First-principles data

In the lab, InSb (P63mc) shows a = 4.571, c = 7.522 Å (nanostructure, X-ray diffraction). In the lab, InSb (cubic, F-43m) at ambient pressure shows a density of 5.78 g/cm³. When wurtzite InSb [P63mc] (at 3 GPa) is calculated with PBE, the lattice constant a is 4.560 Å, the lattice constant c is 7.515 Å, the density is 5.806 g/cm³, the mean distance to the nearest neighbour is 2.799 Å and the mean distance from the Sb site to its 4 nearest neighbours is 2.801 Å.
When monoclinic RuSTe [Cm] (+2% biaxial strain parallel to (001)) is calculated with PBEsol, the lattice constant a is 19.00 Å, the lattice constant b is 3.781 Å, the lattice constant c is 5.036 Å, the density is 7.181 g/cm³, the mean distance to the nearest neighbour is 2.418 Å and the shortest distance from Te to its first shell of neighbours is 2.549 Å.
When monoclinic SnGe2SiO8 [P2] is calculated with PBE, the lattice constant a is 4.446 Å, the lattice constant b is 5.427 Å, the lattice constant c is 4.873 Å, the density is 5.937 g/cm³, the mean distance to the nearest neighbour is 1.853 Å and the β of the conventional cell is 92.17 °.
When AsPN2Cl4 [Cm] (+3% uniaxial strain along [010]) is calculated with PBE+D3(BJ), the lattice constant a is 6.681 Å, the lattice constant b is 11.84 Å, the lattice constant c is 4.960 Å, the density is 2.334 g/cm³, the mean distance to the nearest neighbour is 1.861 Å and the shortest distance from As to its first shell of neighbours is 1.743 Å.
Experimentally, WGe2 (β, MoSi2 type, I4/mmm) has a = 3.32, c = 8.192 Å (synthesised at high pressure). Experimentally, unstrained WGe2 (MoSi2 type, I4/mmm) has a density of 12.1 g/cm³ (X-ray density, Ge-rich limit of homogeneity range, X-ray powder diffraction). When tetragonal WGe2 [I4/mmm] (+0.75% uniaxial strain parallel to [001]) is calculated with PBEsol, the lattice constant a is 3.301 Å, the lattice constant c is 8.256 Å, the density is 12.15 g/cm³, the mean distance to the nearest neighbour is 2.687 Å, the shortest distance from W to its first shell of neighbours is 2.693 Å and the longest distance from W to its first shell of neighbours is 2.786 Å.
We ran PBEsol on TaNbO5 [I4mm] and found that its lattice constant a is 5.231 Å, its lattice constant c is 9.584 Å, its density is 4.480 g/cm³ and its mean distance to the nearest neighbour is 1.899 Å.
When PbBaO3 (Imma) is measured, a = 6.02, b = 6.063, c = 8.501 Å (orthorhombic distorted perovskite, ceramic, 300 K, Ibmm setting, X-ray powder diffraction, on the paper's own axes). When PbBaO3 (perovskite, Pm-3m) is measured, the density is 8.3 g/cm³. We ran PBE on orthorhombic perovskite PbBaO3 and found that its lattice constant a is 6.132 Å, its lattice constant b is 8.678 Å, its lattice constant c is 6.218 Å, its density is 7.879 g/cm³ and its mean distance to the nearest neighbour is 2.312 Å.
We ran PBEsol on Mg4Se3Te [Cm] and found that its lattice constant a is 15.73 Å, its lattice constant b is 4.308 Å, its lattice constant c is 7.443 Å, its density is 3.445 g/cm³, its mean distance to the nearest neighbour is 2.597 Å and its β of the conventional cell is 118.1 °.
In the lab, unstrained Se (P3221) shows a = 4.355, c = 4.949 Å (diffraction). In the lab, unstrained Se (metallic, P3121) shows a density of 4.79 g/cm³ (298 K). When trigonal Se [P3221] (-2% biaxial strain parallel to (11-20)) is calculated with PBE+D3(BJ), the lattice constant a is 4.022 Å, the lattice constant c is 5.033 Å, the density is 5.466 g/cm³, the mean distance to the nearest neighbour is 2.436 Å, the shortest distance from Se to its first shell of neighbours is 2.436 Å and the longest distance from Se to its first shell of neighbours is 2.446 Å.
When rhombohedral GaAlIn2O6 [R3] (-2% biaxial strain parallel to (0001)) is calculated with PBEsol, the lattice constant a is 5.105 Å, the lattice constant c is 13.82 Å, the density is 6.746 g/cm³, the mean distance to the nearest neighbour is 1.939 Å, the shortest distance from Ga to its first shell of neighbours is 1.928 Å and the longest distance from Ga to its first shell of neighbours is 2.073 Å.
In experiments on Fe2LaAsN (Cmcm), a = 3.799, b = 11.115, c = 7.187 Å (300 K, powder X-ray diffraction, on the paper's own axes). When orthorhombic Fe2LaAsN [Cmcm] (+2% biaxial strain parallel to (100)) is calculated with PBEsol, the lattice constant a is 3.761 Å, the lattice constant b is 10.91 Å, the lattice constant c is 6.963 Å, the density is 7.891 g/cm³, the mean distance to the nearest neighbour is 2.077 Å and the shortest distance from As to its first shell of neighbours is 2.440 Å.
We ran PBEsol on Na3AsSe4 [P-421c] (+2.25% biaxial strain in the (001) plane) and found that its lattice constant a is 7.440 Å and its mean distance to the nearest neighbour is 2.594 Å.